r2SCAN+rVV10 gives CsBSe3 [P21/c] a volume per atom of 28 A^3/atom. When it is measured, the volume is 28.56 Å³/atom (diffraction).

DFT-r2SCAN gives RbV2OTe2 [P4/mmm, no. 123] a formation enthalpy of -1.4 eV atom⁻¹.